DFT results

AuGaSe2 [I-42d, #122]; PET-MAD-S 1.6 (machine-learned potential); V/N: 24.3 Å3/atom
1T-TiS2; r2SCAN+D3(BJ); V/N: 19.1 Å3/atom [measured: volume = 19.14 Å³/atom (diffraction)]
NiSi [P4/nmm]; OFR2; V/N: 11.4 Å3/atom [measured: NiSi (Pnma): volume = 12.09 Å³/atom (diffraction)]
ZnTe [P6_3/mmc, #194]; DFT-LDA; V/N: 22.5 Å3/atom [measured: ZnTe (F-43m): volume = 28.22 Å³/atom (diffraction)]
Pd [Cmcm]; r2SCAN meta-GGA; V/N: 15.0 Å3/atom [measured: Pd (Fm-3m): volume = 14.75 Å³/atom (diffraction)]
Mo5Ru [P4/mmm, #123]; PET-MAD-S 1.6 (machine-learned potential); V/N: 15.4 Å3/atom
Sr2PdAgP2 [P-6m2, #187]; r2SCAN meta-GGA; V/N: 22.7 Å3/atom
GeO2 [Pna21], -0.5% uniaxial strain along [100]; r2SCAN+rVV10; V/N: 14.7 Å3/atom [measured: unstrained GeO2 (P42/mnm): volume = 9.23 Å³/atom (diffraction)]
Cs2PdF6 [P-3m1], at 10 GPa; DFT (PBEsol); V/N: 14.7 Å3/atom [measured: Cs2PdF6 (Fm-3m) at ambient pressure: volume = 20.25 Å³/atom (diffraction)]
Rb4NaH5 [R-3m, #166]; r2SCAN meta-GGA; V/N: 24.2 Å3/atom
CdHg3Zn2S6 [P3m1, #156]; DFT (PBEsol); V/N: 23.1 Å3/atom
LaZr3 [Cmmm, #65]; BEEF-vdW; V/N: 25.7 Å3/atom